At the r2SCAN meta-GGA level, a (10-11) slab of trigonal AlIr2O6 (P321, trigonal) shows a surface energy of 1.96 J/m2.

At the r2SCAN meta-GGA level, monoclinic Pt3Ga5Ge (C2/c, monoclinic) shows a formation energy of -0.58 eV/atom.

According to r2SCAN+rVV10, Ni2In-type Zr2Al has a formation energy of -0.39 eV/atom.

At the r2SCAN meta-GGA level, orthorhombic Fe5B2 (Cmmm, orthorhombic) shows a formation energy of -0.19 eV/atom.

At the r2SCAN meta-GGA level, a (212) slab of tetragonal CrCoPt2 (P4/mmm, tetragonal) shows a surface energy of 2.09 J/m2.

According to r2SCAN+rVV10, a neutral O monovacancy in orthorhombic SrTeO4 (Pbcn, orthorhombic) has a change of the net moment by a vacancy of 0.00 μB.

According to r2SCAN meta-GGA, a (114) slab of tetragonal Pd5Au2Sb (I4/mmm, tetragonal) has a surface energy of 1.14 J/m2.

According to r2SCAN+U, triclinic La3Cu28TiO48 (P1, triclinic) has a volume of 9.7 Å³/atom.

According to r2SCAN meta-GGA, a (102) slab of orthorhombic ordered Hf1.5Ti0.5N (Amm2, orthorhombic) has a surface energy of 2.24 J/m2.

According to r2SCAN+rVV10, BaPdGe2 (Pmmn) has a volume of 23.8 Å³/atom.

At the r2SCAN meta-GGA level, a (111) slab of cubic Nb6ReAu (Pm-3, cubic) shows a work function of 3.82 eV.

At the DFT (PBEsol) level, Heusler Ni2ZrGa (Fm-3m) shows a volume of 13.7 Å³/atom. Experiment gives it a volume of 14.21 Å³/atom (diffraction).

According to r2SCAN+rVV10, a (100) slab of monoclinic RbCuTe2 (P2_1/c, monoclinic) has a surface energy of 0.25 J/m2.

At the G0W0 with spin-orbit coupling level, orthorhombic ordered Sr0.5Ca0.5TiO3 (Cmcm, orthorhombic) shows a computed band gap of 3.86 eV.

According to r2SCAN+rVV10, hexagonal Hf4C3Sb (P6_3/mmc, hexagonal) has a bulk modulus of 193 GPa.

According to r2SCAN meta-GGA, a (111) slab of cubic Ca7ZnF16 (Fm-3m, cubic) has a surface energy of 0.46 J/m2.

At the G0W0 with spin-orbit coupling level, rhombohedral PbSn(BO3)2 (R-3, rhombohedral) shows a computed band gap of 5.62 eV.

At the OFR2 level, tetragonal Ni6AlSi (P4/mmm, tetragonal) shows a formation energy of -0.44 eV/atom.

According to r2SCAN meta-GGA, tetragonal MgTa2O6 (P4_2/mnm, tetragonal) has a depth of the self-trapped electron's level of 1.51 eV, an electron self-trapping energy of 0.32 eV and a self-trapping energy of an electron on a metal or metalloid of 0.32 eV.

At the r2SCAN+rVV10 level, tetragonal Cs3Ag2F6 (I4/mmm, tetragonal) shows a formation energy of -2.24 eV/atom.

According to the study of a defect (r2SCAN, against HSE06's band edges, with one trapped carrier's self-interaction removed), Ag at the Sr position in cubic perovskite SrSiO3 has a defect's formation energy in mid-gap, under the growth that favours it of 0.83 eV.

According to r2SCAN meta-GGA, aluminum dissolved at low concentration in hexagonal La7Pd3 (P6_3mc, hexagonal) has a heat of solution of Al on Pd's site of -0.55 eV, a heat of solution of Al on Pd's site at saturation of 0.45 eV, a change of volume by one atom of Al on Pd's site of 8.2 Å³ and a binding energy of Al on Pd's site with a vacancy of 0.10 eV.

According to r2SCAN+rVV10, rhombohedral ordered MgSe0.75S0.25 (R3m, rhombohedral) has a formation energy of -1.49 eV/atom.

According to DD-r2SCANH with spin-orbit coupling, orthorhombic ordered Ga0.5Al0.5N (Pna2_1, orthorhombic) has an excess of the least direct gap over the band gap by DD-r2SCANH of 0.00 eV.